First-principles data

We ran r²SCAN+rVV10 on tetragonal scheelite bismuth orthovanadate and found that its V/N is 12.6 Å3/atom. As measured, BiVO4 (Pbcn) has a volume of 13.51 Å³/atom (diffraction).
When HfSiV (space group Pnma, No. 62) is calculated with r2SCAN meta-GGA (remark: the magnetic order is undecided), the maximum atomic magnetic moment μ_max is 0.27 μB, the saturation magnetization is 0.00 T, the modulus of the electron spin polarization P(EF) is 0.00 % and the energy advantage of parallel spin alignment over the best alternative arrangement is 0.0 meV per magnetic atom.
We ran r²SCAN+rVV10 on In3Te4 (space group R-3m, No. 166) (orbitals: In Te) and found that its ionisation energy of a free-standing layer is 5.09 eV, its vacuum-level shift from one side of a freestanding layer to the other is 0.00 eV, its calculated band gap shift of the free-standing single layer relative to the bulk is 0.00 eV, its total magnetic moment per area of an isolated single layer is 0 μB per nm² and its exfoliation energy normalised by in-plane area is 18.3 meV Å⁻².
We ran r2SCAN meta-GGA on Pr3Ni (space group Pnma) (remark: 4f moments left out) and found that its net magnetic moment μ is 0.05 μB/atom.